First-principles data

| Formula | Symmetry | Theory | Remark | Result | measured |
|---|---|---|---|---|---|
| HfTi<sub>2</sub>CN<sub>2</sub> | I4/mmm | PET-MAD-S 1.6 (machine-learned potential) | - | elastic stiffness constant C<sub>44</sub> 131.8 GPa; Poisson's ratio (Voigt–Reuss–Hill average) 0.241; v<sub>L</sub> (polycrystal) 7.599 km s⁻¹; transverse sound velocity v<sub>t</sub> of the polycrystalline aggregate 4.438 km s⁻¹; Debye temperature derived from elastic moduli 666.7 K | - |
| NbSiC<sub>2</sub> | R3m | PET-OMat-S (machine-learned potential) | - | elastic stiffness constant C<sub>44</sub> 48.82 GPa; Poisson's ratio (Voigt–Reuss–Hill average) 0.313; v<sub>L</sub> (polycrystal) 7.745 km s⁻¹; transverse sound velocity v<sub>t</sub> of the polycrystalline aggregate 4.040 km s⁻¹; Debye temperature derived from elastic moduli 580.3 K | - |
| TiBi2AlO6 | R-3 | MACE-MPA-0 (machine-learned potential) | doubtful: the cell is unstable against strain in DFT | elastic stiffness constant C<sub>44</sub> 54.25 GPa | - |
| CdI2-type MgI<sub>2</sub> | - | r2SCAN+D3(BJ) | - | elastic stiffness constant C<sub>44</sub> 5.29 GPa; Poisson's ratio (Voigt–Reuss–Hill average) 0.252 | - |
| Si3As3N | P63/m | PET-MAD-S 1.6 (machine-learned potential) | - | elastic stiffness constant C<sub>44</sub> 41.06 GPa; Poisson's ratio (Voigt–Reuss–Hill average) 0.289; v<sub>L</sub> (polycrystal) 5.870 km s⁻¹; transverse sound velocity v<sub>t</sub> of the polycrystalline aggregate 3.199 km s⁻¹; Debye temperature derived from elastic moduli 388.1 K | - |
| CuCo<sub>5</sub> | P-62m | MACE-MPA-0 (machine-learned potential) | - | elastic stiffness constant C<sub>44</sub> 65.63 GPa; Poisson's ratio (Voigt–Reuss–Hill average) 0.306 | - |
| Zn<sub>2</sub>NCl | P3m1 | PET-OMAD-S+D3(BJ) (machine-learned potential) | - | elastic stiffness constant C<sub>44</sub> 3.97 GPa; Poisson's ratio (Voigt–Reuss–Hill average) 0.380 | - |
| RbCsSBr<sub>3</sub>I<sub>3</sub> | R3m | PET-MAD-S 1.6 (machine-learned potential) | - | elastic stiffness constant C<sub>44</sub> 4.70 GPa; highest phonon frequency at q = 0 for the cell used in the calculation 278.1 cm⁻¹; energy relative to the composition-weighted average of Cs<sub>2</sub>SBr<sub>3</sub>I<sub>3</sub> and Rb<sub>2</sub>SBr<sub>3</sub>I<sub>3</sub> in their R3m forms 0.787 meV per atom; Poisson's ratio (Voigt–Reuss–Hill average) 0.276; v<sub>L</sub> (polycrystal) 2.083 km s⁻¹; transverse sound velocity v<sub>t</sub> of the polycrystalline aggregate 1.159 km s⁻¹ | - |
| In2SeS | R3m | rVV10 | - | elastic stiffness constant C<sub>44</sub> 10.48 GPa; Poisson's ratio (Voigt–Reuss–Hill average) 0.285 | - |
| Cd2HgSeTe2 | P3m1 | PET-OMat-S+D3(BJ) (machine-learned potential) | - | elastic stiffness constant C<sub>44</sub> 9.72 GPa; Poisson's ratio (Voigt–Reuss–Hill average) 0.370; v<sub>L</sub> (polycrystal) 2.986 km s⁻¹; transverse sound velocity v<sub>t</sub> of the polycrystalline aggregate 1.357 km s⁻¹; Debye temperature derived from elastic moduli 142.1 K | - |
| Sn<sub>2</sub>Fe<sub>6</sub>GeSi<sub>3</sub> | P-6m2 | PET-OMat-S (machine-learned potential) | - | elastic stiffness constant C<sub>44</sub> 66.44 GPa; highest phonon frequency at q = 0 for the cell used in the calculation 405.4 cm⁻¹ | - |
| LiAg3O2 | R-3m | DFT-PBEsol | - | elastic stiffness constant C<sub>44</sub> 2.16 GPa | - |
| ordered Hf<sub>0.25</sub>Zr<sub>0.75</sub>NbN<sub>2</sub> | P-6m2 | PET-MAD-S 1.6 (machine-learned potential) | - | elastic stiffness constant C<sub>44</sub> 160.6 GPa; highest phonon frequency at q = 0 for the cell used in the calculation 669.3 cm⁻¹; energy relative to the composition-weighted average of ZrNbN<sub>2</sub> and HfNbN<sub>2</sub> in their P3m1 forms -0.828 meV per atom; Poisson's ratio (Voigt–Reuss–Hill average) 0.208; v<sub>L</sub> (polycrystal) 7.444 km s⁻¹; transverse sound velocity v<sub>t</sub> of the polycrystalline aggregate 4.521 km s⁻¹ | - |
| β-Sn<sub>3</sub>N<sub>4</sub> | P6<sub>3</sub>/m | DFT-PBE | doubtful | elastic stiffness constant C<sub>44</sub> 32.47 GPa; Poisson's ratio (Voigt–Reuss–Hill average) 0.357; empirically predicted hardness H<sub>V</sub> 5.019 GPa; v<sub>L</sub> (polycrystal) 5.101 km s⁻¹; transverse sound velocity v<sub>t</sub> of the polycrystalline aggregate 2.406 km s⁻¹; Debye temperature derived from elastic moduli 313.4 K | Sn3N4 (Fd-3m): Vickers hardness = 11 GPa (load 1 N) |
| Sn<sub>2</sub>NiPtZr<sub>2</sub> | R3m | MACE-MPA-0 (machine-learned potential) | - | elastic stiffness constant C<sub>44</sub> 58.53 GPa | - |
| TaNbRu2 | P4/mmm | PET-MAD-S 1.6 (machine-learned potential) | - | elastic stiffness constant C<sub>44</sub> 33.73 GPa; Poisson's ratio (Voigt–Reuss–Hill average) 0.383; v<sub>L</sub> (polycrystal) 4.580 km s⁻¹; transverse sound velocity v<sub>t</sub> of the polycrystalline aggregate 1.998 km s⁻¹; Debye temperature derived from elastic moduli 267.0 K | - |
| Al<sub>2</sub>Nb<sub>3</sub>Ti<sub>3</sub>C<sub>4</sub> | P-3m1 | SevenNet-l3i5 (machine-learned potential) | - | elastic stiffness constant C<sub>44</sub> 78.61 GPa; Poisson's ratio (Voigt–Reuss–Hill average) 0.288 | - |
| W<sub>2</sub>TiCN<sub>2</sub> | P-6m2 | PET-MAD-S 1.6 (machine-learned potential) | - | elastic stiffness constant C<sub>44</sub> 202.8 GPa; Poisson's ratio (Voigt–Reuss–Hill average) 0.210; v<sub>L</sub> (polycrystal) 6.554 km s⁻¹; transverse sound velocity v<sub>t</sub> of the polycrystalline aggregate 3.970 km s⁻¹; Debye temperature derived from elastic moduli 604.1 K | - |
| PbSiGe2 | R3m | PET-MAD-S 1.6 (machine-learned potential) | - | elastic stiffness constant C<sub>44</sub> 25.75 GPa | - |
| CrFeSeTe | P3m1 | MACE-MPA-0 (machine-learned potential) | - | elastic stiffness constant C<sub>44</sub> 33.18 GPa; Poisson's ratio (Voigt–Reuss–Hill average) 0.286; v<sub>L</sub> (polycrystal) 3.448 km s⁻¹; transverse sound velocity v<sub>t</sub> of the polycrystalline aggregate 1.888 km s⁻¹; Debye temperature derived from elastic moduli 233.3 K | - |
| InCuSSe | R3m | DFT-PBE | doubtful | elastic stiffness constant C<sub>44</sub> 13.23 GPa; Poisson's ratio (Voigt–Reuss–Hill average) 0.331; v<sub>L</sub> (polycrystal) 3.844 km s⁻¹; transverse sound velocity v<sub>t</sub> of the polycrystalline aggregate 1.931 km s⁻¹; Debye temperature derived from elastic moduli 225.2 K | - |
| Hf2Se3S | P-3m1 | MACE-MPA-0+D3(BJ) (machine-learned potential) | - | elastic stiffness constant C<sub>44</sub> 15.39 GPa; Poisson's ratio (Voigt–Reuss–Hill average) 0.200 | - |
| ordered In<sub>0.2</sub>Al<sub>0.8</sub>Sb | R3m | PET-OMat-S (machine-learned potential) | - | elastic stiffness constant C<sub>44</sub> 22.26 GPa; Poisson's ratio (Voigt–Reuss–Hill average) 0.266; empirically predicted hardness H<sub>V</sub> 3.771 GPa; v<sub>L</sub> (polycrystal) 4.222 km s⁻¹; transverse sound velocity v<sub>t</sub> of the polycrystalline aggregate 2.384 km s⁻¹; Debye temperature derived from elastic moduli 250.2 K | - |
| NiFe<sub>2</sub>Ru | P4/mmm | PET-OMat-S (machine-learned potential) | - | elastic stiffness constant C<sub>44</sub> 90.10 GPa | - |
| In2GaAlO6 | R3 | MACE-MPA-0 (machine-learned potential) | - | elastic stiffness constant C<sub>44</sub> 72.90 GPa; highest phonon frequency at q = 0 for the cell used in the calculation 628.1 cm⁻¹; energy relative to the composition-weighted average of In<sub>3</sub>AlO<sub>6</sub> and Ga<sub>3</sub>AlO<sub>6</sub> in their R3 forms 9.036 meV per atom; Poisson's ratio (Voigt–Reuss–Hill average) 0.291; v<sub>L</sub> (polycrystal) 6.582 km s⁻¹; transverse sound velocity v<sub>t</sub> of the polycrystalline aggregate 3.571 km s⁻¹ | - |
| V<sub>2</sub>ZrO<sub>6</sub>H<sub>2</sub> | P-3m1 | MACE-MPA-0+D3(BJ) (machine-learned potential) | doubtful: it relaxed to a cell whose proportions differ from the given one's by over 8% | elastic stiffness constant C<sub>44</sub> 9.04 GPa; Poisson's ratio (Voigt–Reuss–Hill average) 0.323 | - |
| ordered Cd<sub>0.2</sub>Zn<sub>0.8</sub>S<sub>0.8</sub>Te<sub>0.2</sub> | R3m | PET-OMAD-S+D3(BJ) (machine-learned potential) | - | elastic stiffness constant C<sub>44</sub> 19.13 GPa | - |
| ordered InP<sub>0.5</sub>Sb<sub>0.5</sub> | P3m1 | DFT-PBE | doubtful | elastic stiffness constant C<sub>44</sub> 18.52 GPa; Poisson's ratio (Voigt–Reuss–Hill average) 0.289; empirically predicted hardness H<sub>V</sub> 3.298 GPa; v<sub>L</sub> (polycrystal) 3.812 km s⁻¹; transverse sound velocity v<sub>t</sub> of the polycrystalline aggregate 2.075 km s⁻¹; Debye temperature derived from elastic moduli 218.7 K | - |
| Cd<sub>2</sub>PI | R3m | DFT-PBEsol | - | elastic stiffness constant C<sub>44</sub> 2.95 GPa | - |
| ordered In<sub>0.8</sub>Al<sub>0.2</sub>P | R3m | GFN1-xTB (tight binding) | - | elastic stiffness constant C<sub>44</sub> 23.89 GPa; Poisson's ratio (Voigt–Reuss–Hill average) 0.325; empirically predicted hardness H<sub>V</sub> 4.042 GPa | - |
| AlIn<sub>2</sub>As<sub>2</sub>Sb | P3m1 | PET-MAD-S 1.6+D3(BJ) (machine-learned potential) | - | elastic stiffness constant C<sub>44</sub> 24.23 GPa; Poisson's ratio (Voigt–Reuss–Hill average) 0.301; empirically predicted hardness H<sub>V</sub> 3.950 GPa | - |
| GeSb<sub>2</sub>STe<sub>3</sub> | R3m | DFT (LDA) | - | elastic stiffness constant C<sub>44</sub> 38.69 GPa; Poisson's ratio (Voigt–Reuss–Hill average) 0.244 | - |